MACE-MPA-0 (machine-learned potential) predicts that Ge2PdPt2RuSi2 (Pm) has a formation energy per atom of -0.56 eV per atom. LDA predicts that CsCl-type cesium bromide (Pm-3m) (at 4 GPa) has a hole effective mass (harmonic mean over directions) of 0.842 m₀. PET-OMAD-S (machine-learned potential) gives NiGe (Pm-3m) a cell volume per atom of 12.6 A^3/atom. Experimentally, NiGe (Pnma) has a volume of 13.40 Å³/atom (diffraction). PBE+D3(BJ) predicts that ClISc2Te2 (P3m1) (remark: without LO-TO splitting) has a highest optical phonon frequency at Γ of 281 cm-1. PBEsol predicts that Al2InN6Sc3 (C2) (-1% uniaxial strain along [001]) has a cell volume per atom of 10.4 A^3/atom. AM05 predicts that AgBiHgS3 (Cc) (remark: doubtful: it includes the strain energy of another functional's geometry) has a formation energy per atom of -0.15 eV per atom. GW (G₀W₀@PBE) predicts that GeO8Zr3 (I-42m) has a theoretical VBM–CBM gap of 5.59 eV. HSE06@PBE predicts that Ge3N8Si3 (Pm) (+0.5% biaxial strain in the (001) plane) has a theoretical VBM–CBM gap of 4.50 eV. PET-OMat-S (machine-learned potential) predicts that GeO8Si2Sn (C2) (+2.4% uniaxial strain along [010]) has a cell volume per atom of 16.5 A^3/atom. PW91 gives LiO6Ti2Y (Pmn21) (remark: doubtful) an electron effective mass of 2.10 m₀. PBEsol predicts that Ni3Pt (C2/m) has a density of electronic states g(E) within roughly 0.2 eV on either side of the Fermi level of 1.631 states/eV per atom, a spin polarization near E_F of -71.80 % and a largest on-site spin moment of 0.702 μB. MACE-MPA-0 (machine-learned potential) predicts that Ge3Sn (P63mc) (+1% biaxial strain in the (0001) plane, other dimensions held) has a ΔE vs. the undeformed cell of 2.190 meV atom⁻¹ and an average in-plane normal stress (+ tensile, − compressive) of 1.292 GPa. HSE06@PBE gives GeMoO6Sr (P312) a theoretical VBM–CBM gap of 3.67 eV. rev-vdW-DF2 predicts that yellow indium(III) iodide (-1.5% biaxial strain in the (001) plane) has a ΔE vs. the undeformed cell of 0.847 meV atom⁻¹ and an average in-plane normal stress (+ tensile, − compressive) of -0.213 GPa. PET-MAD-S 1.6 (machine-learned potential) predicts that Pb2SSe (Fd-3m) has a cell volume per atom of 28.1 A^3/atom. LDA predicts that CdMg5Te6 (C2) (+2% uniaxial strain along [010]) has a unit cell dimension a of 7.165 Å, a length of lattice vector b of 4.290 Å, a lattice parameter c of 20.29 Å, a crystallographic density D_x of 5.329 g cm⁻³, a mean nearest-neighbour distance of 2.859 Å and a distance from cadmium to the closest atom in its first coordination shell of 2.792 Å.